According to r2SCAN meta-GGA, monoclinic LiAs [P2_1/c] has a V/N of 18.1 Å³/atom. Measurements on it find a volume of 18.01 Å³/atom (diffraction).